CuRuZr4 [Cmmm, orthorhombic], -1% (100) biaxial strain by PET-OMAD-S (machine-learned potential) => energy relative to the unstrained cell 1.991 meV/atom, mean in-plane stress, positive in tension -1.767 GPa
Mo2Hf2SSe5Te2 [Pm, monoclinic] by DFT-LDA (remark: doubtful: it includes the strain energy of another functional's geometry) => formation energy -0.78 eV per atom
Sr3N2 [C2/m, monoclinic] by r2SCAN meta-GGA (remark: without LO-TO splitting) => highest zone-center phonon frequency 474 cm⁻¹
InAgSe2 [R-3m, rhombohedral], uniaxial strain ∥ [1-100]: +0.75% by r2SCAN meta-GGA => calculated band gap 0.00 eV [experiment: unstrained InAgSe2 (chalcopyrite, I-42d): band gap = 1.24 eV (direct)]
Rb2ScInBr6 [R-3] by PET-MAD-S 1.6 (machine-learned potential) => formation energy -1.87 eV per atom
Ga2AlPAs2 [P3m1], at 2 GPa by GFN1-xTB (tight binding) => volume 22.1 Å³ per atom
MgNiPd2 [P4/mmm] by GGA-PBEsol (remark: without LO-TO splitting) => highest zone-center phonon frequency 311 cm⁻¹
Y3MgN [Pm-3m, cubic] by GGA-PBEsol (remark: without LO-TO splitting) => highest zone-center phonon frequency 351 cm⁻¹
CdCs2Cl2Br2 [I4/mmm, tetragonal] by HSE06 hybrid DFT => lowest optical phonon at the zone centre (negative if imaginary) 37.76 cm⁻¹
RbCl2F [P4/mmm, tetragonal], uniaxial strain ∥ [100]: -0.5% by PET-MAD-S 1.6 (machine-learned potential) (remark: without LO-TO splitting) => highest zone-center phonon frequency 470 cm⁻¹
NbW3RuC5 [P3m1] by PET-OMat-S (machine-learned potential) => elastic constant C44 179.9 GPa, Poisson's ratio (Hill average) 0.249, longitudinal speed of sound in a polycrystal 6.951 km/s, transverse speed of sound in a polycrystal 4.020 km/s, elastic Debye temperature 604.4 K
Li4AgNBr2 [R-3m, rhombohedral], constrained to the NaLi4NBr2 lattice by r²SCAN+D4 (remark: doubtful) => mean electronic relative permittivity 4.590, long-wavelength refractive index (mean over directions) 2.143
AuLuO2 [R-3m, rhombohedral] by GGA-PBEsol => formation energy -2.25 eV per atom
BaSr3Zn2 [P4mm] by v2-sregTM => density of states within about 0.2 eV of the Fermi level 0.883 states/eV per atom
Cu2Y2Zn2As3P [Cm, monoclinic], +1% (001) biaxial strain by PET-OMAD-S (machine-learned potential) (remark: without LO-TO splitting) => highest zone-center phonon frequency 291 cm⁻¹
AlAgS2 [P3m1, trigonal] by HSE06+BSE => refractive index at 589 nm with excitons 2.926 [experiment: AlAgS2 (chalcopyrite, I-42d): refractive index = 2.3]
Nb2O5 [C2/m], +1.6% uniaxial strain along [100], other dimensions held by SOGGA11 (remark: doubtful: it relaxed to a cell whose proportions differ from the given one's by over 8%; without LO-TO splitting) => highest zone-center phonon frequency 929 cm⁻¹ [experiment: unstrained Nb2O5 (N, C2/m): highest zone-centre phonon = 995 cm⁻¹ (298 K)]
BiLi4Cs2Sb [Pmm2, orthorhombic] by DD-r²SCANH+SOC => calculated band gap 1.41 eV
Na2LiGaI4 [I4/mmm] by DFT-LDA (remark: doubtful: the cell and its end members may not have kept one structure) => energy of mixing from Na3GaI4 and Li3GaI4 in the I4/mmm structure 3.988 meV/atom
W2B [I4/mcm, tetragonal], +0.75% (110) biaxial strain by GGA-PBEsol => calculated band gap 0.00 eV [experiment: unstrained W2B (I4/mcm): band gap = 0 eV (a metal, no gap)]
CoSb3 skutterudite, at 1 GPa by PET-MAD-S 1.6 (machine-learned potential) => volume 23.0 Å³ per atom [experiment: CoSb3 (Im-3) at ambient pressure: volume = 23.05 Å³/atom (diffraction)]
TlLiGeF6 [P312, trigonal] by HSE06 hybrid DFT => formation energy -2.62 eV per atom
Rh2CaBaGe2 [P4mm, tetragonal] by PET-OMat-S (machine-learned potential) => shear modulus (Hill average) 29.96 GPa, Young's modulus (Hill average) 73.32 GPa, elastic constant C11 105.7 GPa, elastic constant C12 34.15 GPa, elastic constant C13 25.40 GPa, elastic constant C33 48.51 GPa
Zr3PdPt2Zn3In3 [Imm2], at 20 GPa by HSE06 hybrid DFT => volume 16.0 Å³ per atom
Al2Pt2NiCa [Cmmm, orthorhombic] by r2SCAN meta-GGA => density of states within about 0.4 eV of the Fermi level 0.330 states/eV per atom, highest zone-centre vibration of the computed cell 385.2 cm⁻¹, energy of mixing from CaNi3Al2 and CaPt3Al2 in the P6/mmm structure -44.30 meV/atom
Pb2Sn2SeTe3 [R3m], +1% biaxial strain in the (0001) plane, other dimensions held by GGA-PBEsol => energy relative to the unstrained cell 1.990 meV/atom, mean in-plane stress, positive in tension 1.013 GPa
Zr2Si [I4/mcm] by MS0 => formation energy -0.74 eV per atom [experiment: formation enthalpy = -208.5 kJ/mol (tetragonal)]
Ba4Ge3O10 [I4/mmm], +1.5% uniaxial strain along [110] by PET-MAD-S 1.6+D3(BJ) (machine-learned potential) => energy relative to the unstrained cell 2.300 meV/atom, uniaxial stress, positive in tension 3.750 GPa
TiPdPtGa [F-43m] by RPA@PBEsol (remark: doubtful: it includes the strain energy of another functional's geometry) => formation energy -0.78 eV per atom
Cu3PO4 [P-3m1, trigonal] by r2SCAN meta-GGA => calculated smallest direct gap 1.081 eV
NbV [P4/nmm, tetragonal] by PBEsol+DMFT => largest lasting moment of a d shell in the paramagnet 0.405 μB, largest instantaneous moment of a d shell 1.926 μB, mass enhancement of the quasiparticles 1.295
Ag2CdHfS2Te2 [Fmm2] by HSE06 hybrid DFT => formation energy -0.64 eV per atom